DFT results

compound  symmetry  case  method  remark  result  lab value
A15 W3Si  -  neutral hydrogen at an interstitial site (H_i), simulation box of 32 atoms  r2SCAN  -  electronic density of states near the Fermi level (within about 0.4 eV) 0.407 states/eV per atom  -
ZrTa7C4  P3m1  -  HSEsol  -  electronic density of states near the Fermi level (within about 0.4 eV) 0.238 states/eV per atom  -
Ba2CePtO6  Fm-3m  -  PBEsol  -  unit cell dimension a 8.380 Å  a = 8.409 Å (diffraction)
Mn2ZnC  R3m  (11-20) face, film 5.6 angstroms in thickness  PBEsol  -  WF 4.2 eV  -
Al5PSb2As2  P1  germanium at the antimony position (Ge_Sb) (site 1 of 2), substituted fraction x = 1/6  r2SCAN  -  unit cell dimension a 4.032 Å; b 5.880 Å; cell length c 10.89 Å; average distance from the impurity site to the 4 nearest atoms 2.464 Å; relative change in mean atomic volume -1.606 %  -
Cu4Al3  R3m  (11-20) face, film 4.1 angstroms in thickness  EAM (force field)  -  surface energy γ 1.4 J m⁻²  -
CaMn2Bi2  P-3m1  iron at the manganese position (Fe_Mn), substituted fraction x = 1/12  r2SCAN  doubtful: the moment doesn't fit the electron count, so bands are partly filled on this k-mesh  calculated widest DOS gap near the Fermi level EF 0.302 eV; calculated energy of the lowest unoccupied state relative to the highest occupied state 0.000 eV  -
Hf2Zr2SnS10  C2/m  -  r²SCAN+D3(BJ)  -  E_f -1.6 eV/atom  -
chalcopyrite-type CuPN2  -  -  HSE06  -  calculated widest DOS gap near the Fermi level EF 3.334 eV; calculated energy of the lowest unoccupied state relative to the highest occupied state 3.334 eV  -
Ni2B  I4/mcm  antimony at the nickel position (Sb_Ni), substituted fraction x = 1/16  LDA  -  electronic density of states near the Fermi level (within about 0.4 eV) 0.517 states/eV per atom  -
CaPdCuZn  R3m  strontium at the calcium position (Sr_Ca), substituted fraction x = 1/8  r2SCAN  -  substitution energy E_sub 0.1 eV  -
GeSi2  P21/m  -  LC-ωPBE  -  calculated widest DOS gap near the Fermi level EF 5.400 eV; calculated energy of the lowest unoccupied state relative to the highest occupied state 5.400 eV  -